{"compound": "SrMgCdN2", "space_group": "I4mm", "method": "r²SCAN", "mean atomic volume [Å^3/atom]": 17}
{"compound": "BiNbO4", "space_group": "C2/c", "method": "r²SCAN", "mean atomic volume [Å^3/atom]": 13, "experimental value": "BiNbO4 (P-1): volume 13.55 Å³/atom (diffraction)"}
{"compound": "quaternary Heusler SnNiCoMn", "space_group": "F-43m", "system": "-1% equibiaxial strain in (001)", "method": "AM05", "mean atomic volume [Å^3/atom]": 13}
{"compound": "KB3S5", "space_group": "P1", "method": "MACE-MPA-0 (machine-learned potential)", "mean atomic volume [Å^3/atom]": 22}
{"compound": "HgAg4", "space_group": "Immm", "method": "PET-MAD-S 1.6 (machine-learned potential)", "mean atomic volume [Å^3/atom]": 18}
{"compound": "wurtzite CdS", "space_group": "P63mc", "method": "r²SCAN", "mean atomic volume [Å^3/atom]": 25, "experimental value": "volume 25.12 Å³/atom (diffraction)"}
{"compound": "platinum trifluoride", "space_group": "R-3c", "method": "GGA-PBEsol", "mean atomic volume [Å^3/atom]": 14}
{"compound": "Au2LaSrP2", "space_group": "P-3m1", "system": "uniaxial [11-20] strain of -3.6%", "method": "WC", "mean atomic volume [Å^3/atom]": 22}
{"compound": "Al2RuTi", "space_group": "F-43m", "system": "+1.2% equibiaxial strain in (001)", "method": "PET-MAD-S 1.6 (machine-learned potential)", "mean atomic volume [Å^3/atom]": 15}
{"compound": "Pt3S4Se2", "space_group": "P3m1", "method": "rVV10", "mean atomic volume [Å^3/atom]": 20}
{"compound": "AlPTeSe3", "space_group": "P1", "method": "r²SCAN", "mean atomic volume [Å^3/atom]": 29}
{"compound": "AuTi4SiC2", "space_group": "P-6m2", "method": "r2SCAN+SOC", "mean atomic volume [Å^3/atom]": 13}
{"compound": "magnesium telluride", "space_group": "Fm-3m", "system": "at 2 gigapascals", "method": "GAM", "mean atomic volume [Å^3/atom]": 26, "experimental value": "MgTe (P63mc) at ambient pressure: volume 33.00 Å³/atom (diffraction)"}
{"compound": "Al2PBi", "space_group": "I-42d", "method": "r²SCAN", "mean atomic volume [Å^3/atom]": 26}
{"compound": "Al2Ir2Ge", "space_group": "P-3m1", "method": "GGA-PBEsol", "mean atomic volume [Å^3/atom]": 16}
{"compound": "ordered CaGa1.5Al0.5", "space_group": "Cm", "method": "r2SCAN+SOC", "mean atomic volume [Å^3/atom]": 21}